Computed values

Formula  Symmetry  Case  observed  Functional  Remark  Result
Ga2HgSe2Te2  P1, no. 1  -  -  PBEsol+D3  doubtful: it includes the strain energy of another functional's geometry  enthalpy of formation -0.4 eV atom⁻¹
Au2PbSn3  Pn-3m, no. 224  -  -  DFT-LDA  doubtful: it includes the strain energy of another functional's geometry  enthalpy of formation -0.1 eV atom⁻¹
infinite-layer NiO2Y  P4/mmm, no. 123  -  -  HSE06 hybrid DFT  doubtful  total magnetic moment per atom 0.2 Bohr magnetons per atom
Fe2Se3  R-3, no. 148  -  -  DFT (PBEsol)  -  largest single-site spin moment (m_max) 1.474 μB
Al2STe2  Imm2  -  -  SCAN  -  mean atomic volume 29 Å³/atom
CoCu2Ga2PtZr2  P-4m2, no. 115  -  -  DFT (PBEsol)  doubtful: the cell is unstable against strain in DFT  elastic stiffness constant C11 183.0 GPa; elastic stiffness constant C12 154.3 GPa; elastic stiffness constant C13 158.8 GPa; elastic stiffness constant C33 182.0 GPa; elastic stiffness constant C44 -15.47 GPa
CuGaSTe  Cc, no. 9  ε_biax = +2% in the (001) plane  -  B3PW91  -  calculated lowest direct bandgap 1.827 eV
rutile O2Sn  P42/mnm, no. 136  -  volume = 11.92 Å³/atom (diffraction)  WC  -  mean atomic volume 13 Å³/atom
alpha-MnMoO4-type CrO4V  -  P = 4.5 GPa  -  PBEsol+DMFT  -  largest paramagnetic-state d-shell local moment at long times 2.854 μB; largest equal-time local magnetic moment of any d shell 3.019 μB
EuGe2-type BaSi2  -  -  volume = 25.20 Å³/atom (diffraction)  MS-PBEl  -  mean atomic volume 26 Å³/atom
L10 FeNi  P4/mmm  +2.4% uniaxial strain along [001]  unstrained FeNi (P4/mmm): volume = 11.49 Å³/atom (diffraction)  r2SCAN-L  -  mean atomic volume 11 Å³/atom
CoPd2PtSi5  P3m1, no. 156  [0001] axis strained uniaxially by +3%  -  DFT (PBEsol)  -  mean atomic volume 15 Å³/atom
CCoEr  P42/mmc, no. 131  [100] axis strained uniaxially by +1.6%  -  HSE06 hybrid DFT  -  total magnetic moment per atom 1.6 Bohr magnetons per atom
Si8TaW3  C2/m, no. 12  -  -  r2SCAN meta-GGA  -  mean atomic volume 14 Å³/atom
AuCl3  P21/c  +0.5% biaxial strain in the (001) plane  unstrained AuCl3 (P21/c): volume = 26.81 Å³/atom (diffraction)  rev-vdW-DF2  -  mean atomic volume 26 Å³/atom
CrGa5Y  P4/mmm, no. 123  spin-polarized, FM  -  r2SCAN meta-GGA  -  total magnetic moment per atom 0.4 Bohr magnetons per atom
BaCdPt  P4/nmm  -  -  SOGGA  -  Hill shear modulus 18.83 GPa; modulus of elasticity (Hill average) 50.27 GPa; elastic stiffness constant C11 74.16 GPa; elastic stiffness constant C12 31.22 GPa; elastic stiffness constant C13 44.11 GPa; elastic stiffness constant C33 69.87 GPa
NiPt  R-3m, no. 166  -  Ni0.5Pt0.5 (alloy, Fm-3m): saturation moment per atom = 0.22 μB (average moment per atom)  DFT (PBEsol)  -  total magnetic moment per atom 0.5 Bohr magnetons per atom
TiCuPd  P6/mmm  -  -  TM  -  mean density of states in a window of roughly ±0.4 eV centred on EF 1.022 states/eV per atom
Br2PdS6  P-1, no. 2  -  -  DFT-LDA  -  mean atomic volume 21 Å³/atom
ordered Ba0.5Sr0.5PtGe3  Amm2, no. 38  -  -  r2SCAN+SOC  doubtful  mean density of states in a window of roughly ±0.2 eV centred on EF 0.315 states/eV per atom
Co3IrSi8  Cmmm, no. 65  -  -  SevenNet-0 (machine-learned potential)  -  bulk modulus 162 GPa
BCdCl2CsO3Zn  R3, no. 146  P = 1.5 GPa  -  HSE06 hybrid DFT  -  mean atomic volume 24 Å³/atom
AlGaS2Se  Cmc21, no. 36  (010) plane strained biaxially by +1.6%, remaining dimensions unchanged  -  GLLB-SC  -  calculated VBM–CBM gap 3.9 eV
NpS2  P4/nmm  -  -  mBEEF  -  mean density of states in a window of roughly ±0.2 eV centred on EF 1.802 states/eV per atom; DOS spin polarization near EF 87.78 %; largest single-site spin moment (m_max) 3.728 μB
PtS2  R-3m, no. 166  P = 4 GPa  PtS2 (P-3m1) at ambient pressure: band gap = 0.95 eV  DD-r2SCANH  -  calculated VBM–CBM gap 1.5 eV
PbSe  I4/mmm  -  PbSe (Fm-3m): bulk modulus = 50 GPa  DFT-LDA  -  bulk modulus 59 GPa
β-acetonitrile (C2H3N)  -  -  -  TASK  -  effective mass of electrons 1.41 mₑ
L12 Pd3Ti  Pm-3m, no. 221  ε_biax = -1.2% in the (111) plane  -  HSE06 hybrid DFT  -  E(ε) − E(0) 5.448 meV/atom; half-trace of the in-plane stress tensor (compression negative) -5.061 GPa
α-GeSe  -  ε_biax = -1.5% in the (001) plane  -  r2SCAN+rVV10  -  first-shell Se bond distance (max.) 2.559 angstrom; (001) out-of-plane strain 1.886 %
NbRu7  Fm-3m, no. 225  -  -  PET-OMat-S (machine-learned potential)  -  Hill shear modulus 131.6 GPa; modulus of elasticity (Hill average) 340.5 GPa; elastic stiffness constant C11 376.7 GPa; elastic stiffness constant C12 223.9 GPa; elastic stiffness constant C44 189.5 GPa; Hill-averaged Poisson ratio 0.293
Ni2PtRu3  Pmma, no. 51  -  -  SevenNet-0 (machine-learned potential)  without LO-TO splitting  highest optical phonon frequency at Γ 239 cm-1